Calculations on Ca3MgC8 in Immm with AM05 yield an average ε∞ of 3.800 and a zero-frequency electronic refractive index (directional average) of 1.950.

Calculations on Cs₂HfCl₂I₄ in C2/m with r2SCAN+D3(BJ) yield an average ε∞ of 3.606 and a zero-frequency electronic refractive index (directional average) of 1.899.

Calculations on KIBr2 in P63/mmc with DFT-PBEsol yield an average ε∞ of 3.032, a zero-frequency electronic refractive index (directional average) of 1.741 and a double refraction (ne − no) of 0.679.

Calculations on K₂YBiSe₂S₂ in P2/m with DFT-r2SCAN yield an average ε∞ of 5.874 and a zero-frequency electronic refractive index (directional average) of 2.424.

With DFT-PBEsol, we obtain for CdZn₅SSe₅ in Cm (remark: doubtful) an average ε∞ of 7.147 and a zero-frequency electronic refractive index (directional average) of 2.673.

Calculations on ZnAl₂SeS₃ in Cm with DFT-r2SCAN yield an average ε∞ of 5.008 and a zero-frequency electronic refractive index (directional average) of 2.238.

Calculations on KNaMgSiS₄ in I222 with AM05 yield an average ε∞ of 4.270 and a zero-frequency electronic refractive index (directional average) of 2.066.

With DFT-PBEsol, we obtain for Al₆As₅N in P31m (remark: doubtful) an average ε∞ of 9.773 and a zero-frequency electronic refractive index (directional average) of 3.126.

Calculations on Bi₄TeSO₁₂ in C222 with r2SCAN+D3(BJ)-ATM yield an average ε∞ of 5.140 and a zero-frequency electronic refractive index (directional average) of 2.267.

Calculations on InAsO₄ in I4₁/amd with DFT (LDA) yield an average ε∞ of 4.030, a zero-frequency electronic refractive index (directional average) of 2.007 and a double refraction (ne − no) of 0.130.

Calculations on Zn₃In₂Se₆ in R3 with DFT-PBEsol (remark: doubtful) yield an average ε∞ of 8.023 and a zero-frequency electronic refractive index (directional average) of 2.832.

Calculations on ordered Rb₀.₇₅K₀.₂₅H in Pm3̄m with DFT-r2SCAN yield an average ε∞ of 2.624, a zero-frequency electronic refractive index (directional average) of 1.620 and a double refraction (ne − no) of 0.000.

Calculations on Na₂Pt₂P₂S₇O in Cm with DFT-PBEsol yield an average ε∞ of 5.312 and a zero-frequency electronic refractive index (directional average) of 2.305.

Calculations on Ba₃SrTaNbO₉ in P3m1 with DFT-r2SCAN yield an average ε∞ of 4.162, a zero-frequency electronic refractive index (directional average) of 2.040 and a double refraction (ne − no) of -0.068.

With DFT-r2SCAN, we obtain for ordered InP₀.₅As₀.₅ in Pmc2₁ (remark: doubtful) an average ε∞ of 10.63 and a zero-frequency electronic refractive index (directional average) of 3.260.

Calculations on CsRb₂Br₃F₆ in C2/m with DFT-r2SCAN yield an average ε∞ of 2.118 and a zero-frequency electronic refractive index (directional average) of 1.455.

Calculations on PbCd₂ZnSe₄ in Pm with DFT-PBEsol (remark: doubtful) yield an average ε∞ of 8.691 and a zero-frequency electronic refractive index (directional average) of 2.948.

Calculations on AlSbO₄ in P2/c with r2SCAN+D3(BJ)-ATM yield an average ε∞ of 3.752 and a zero-frequency electronic refractive index (directional average) of 1.937.

Calculations on Mg₃N₂ in R3̄c with DFT-PBEsol (remark: doubtful) yield an average ε∞ of 6.239 and a zero-frequency electronic refractive index (directional average) of 2.498. In experiments on Mg3N2 (Ia-3), the refractive index is 2.3 (film, at 886 nm, spectroscopic ellipsometry).

With DFT-r2SCAN, we obtain for ordered Cd₀.₅Mg₀.₅S₀.₅Se₀.₅ in Pm an average ε∞ of 4.835 and a zero-frequency electronic refractive index (directional average) of 2.199.

With r2SCAN+D4, we obtain for KNa2H3F6 in C2/m an average ε∞ of 1.707 and a zero-frequency electronic refractive index (directional average) of 1.306.

With DFT-PBEsol, we obtain for Ta2O5 in Cmmm an average ε∞ of 5.513 and a zero-frequency electronic refractive index (directional average) of 2.348. Measurements on Ta2O5 (phase not stated) find an electronic permittivity of 4.84 (refractive index squared) and a refractive index of 2.28 (at 400 nm).

Calculations on K₂CaCdSb₂ in P4̄m2 with AM05 (remark: doubtful) yield an average ε∞ of 8.845 and a zero-frequency electronic refractive index (directional average) of 2.974.

With r2SCAN+D3(BJ)-ATM, we obtain for SrGaAlS4 in P4/nbm an average ε∞ of 4.531, a zero-frequency electronic refractive index (directional average) of 2.129 and a double refraction (ne − no) of 0.143.

With DFT-PBEsol, we obtain for YAlIn₂F₈ in P1̄ an average ε∞ of 3.173 and a zero-frequency electronic refractive index (directional average) of 1.781.

Calculations on CaCdAl₈O₁₄ in C2 with DFT-PBEsol yield an average ε∞ of 2.983 and a zero-frequency electronic refractive index (directional average) of 1.727.

With DFT-r2SCAN, we obtain for Cs₆OSe₂ in P3̄m1 an average ε∞ of 3.949, a zero-frequency electronic refractive index (directional average) of 1.987 and a double refraction (ne − no) of 0.011.

With DFT-r2SCAN, we obtain for Rb₂Pb₂S₃ in C2/m an average ε∞ of 5.711 and a zero-frequency electronic refractive index (directional average) of 2.390.

Calculations on Tl₂InH₃F₆ in C2/m with N12 yield an average ε∞ of 2.418 and a zero-frequency electronic refractive index (directional average) of 1.555.

Calculations on ordered RbK₀.₅Na₀.₅PtC₂ in Cm with r2SCAN+D3(BJ) (remark: doubtful) yield an average ε∞ of 7.496 and a zero-frequency electronic refractive index (directional average) of 2.738.

With DFT-PBEsol, we obtain for ordered Cs₂AgP₀.₅As₀.₅ in Amm2 (remark: doubtful) an average ε∞ of 7.295 and a zero-frequency electronic refractive index (directional average) of 2.701.

With r2SCAN+D3(BJ)-ATM, we obtain for Lu₃ScSe₃O₄ in Amm2 (remark: doubtful: the k-mesh, or the interpolation on it, may be too coarse) an average ε∞ of 16.36.